Computed values

anatase titanium dioxide (110) (I4_1/amd), 8.0 Å thick film by HSE06 hybrid DFT => computed smallest direct gap 4.140 eV; vs lab value: bulk TiO2 (anatase, I41/amd): smallest direct gap 3.5 eV
InGaAl2P4 (010) (Cm), 5.9 Å thick film by HSE06@PBE => computed smallest direct gap 1.210 eV
ordered In0.25Ga0.75Se (Cm) by HSE06@PBE => computed smallest direct gap 1.407 eV
Zn6TeS2Se3 (C2), (100) surface, 11.9 Å film by DFT (PBEsol) => computed smallest direct gap 1.630 eV
zirconium germanate (001) (I4_1/a), 7.9 Å thick film by r2SCAN meta-GGA => computed smallest direct gap 4.498 eV
In2AlN3 (010) (Imm2), 10.2 Å thick film by DFT (PBEsol) => computed smallest direct gap 0.751 eV
NbS2Cl2 (C2/m), 2D sheet, 2-layer slab by HSE06@PBE => computed smallest direct gap 2.383 eV
Ag2Se (P212121), (100) surface, 9.0 Å film by HSE03 => computed smallest direct gap 1.897 eV; vs lab value: bulk Ag2Se (P212121): band gap 0.15 eV
AgHF2 (R-3m), (11-20) surface, 7.4 Å film by HSE06@PBE => computed smallest direct gap 3.924 eV
C40 chromium disilicide (P6_222) by DFT (PBEsol) => computed smallest direct gap 0.490 eV; vs lab value: smallest direct gap 0.67 eV (optical absorption)
wurtzite GaN (P63mc), (10-10) surface, 11.0 Å film by PBE+D4 => computed smallest direct gap 1.632 eV; vs lab value: bulk GaN (wurtzite, P63mc): band gap 3.39 eV (298 K)
Na2PdC2 (11-20) (P-3m1), 4.5 Å thick film by DFT (PBEsol) => computed smallest direct gap 1.239 eV; vs lab value: bulk Na2PdC2 (P-3m1): smallest direct gap 2.09 eV (powder, diffuse reflectance)
GeHfO4 (100) (Cmmm), 9.8 Å thick film by HSE06@PBE => computed smallest direct gap 2.263 eV
ordered Cd0.2Hg0.8S (100) (Imm2), 8.3 Å thick film by HSE06 hybrid DFT => computed smallest direct gap 1.738 eV
CsKSnCl6 (110) (F-43m), 14.9 Å thick film by DFT (PBE) => computed smallest direct gap 2.683 eV
ordered Mg0.5Zn0.5Te (11-20) (R3m), 6.6 Å thick film by PBEsol+D3 => computed smallest direct gap 2.192 eV
RbGaF4 (100) (I-4m2), 7.4 Å thick film by HSE06@PBE => computed smallest direct gap 7.470 eV
cesium hexafluoroantimonate (11-20) (R-3), 12.2 Å thick film by HSE06@PBE => computed smallest direct gap 7.396 eV
GST124 (R3m), 2D sheet, 1-layer slab by r²SCAN+rVV10 => computed smallest direct gap 0.591 eV
ScVAs2Br2 (Pm), 2D sheet, 1-layer slab by DFT-LDA => computed smallest direct gap 0.663 eV
ordered Mg0.5Zn0.5O (010) (Pmc2_1), 22.4 Å thick film by HSE06@PBE => computed smallest direct gap 3.449 eV; vs lab value: Mg0.5Zn0.5O (alloy, P63mc): band gap 4.5 eV (film)
β-gallium selenide (P6_3/mmc) by HSE06@PBE => computed smallest direct gap 1.560 eV; vs lab value: smallest direct gap 1.97 eV (powder, diffuse reflectance)
sodium carbide (I4_1/acd) by PBE0@PBE => computed smallest direct gap 5.487 eV
tetragonal hafnium oxide by HSE03 => computed smallest direct gap 6.192 eV; vs lab value: HfO2 (phase not stated): smallest direct gap 5.9 eV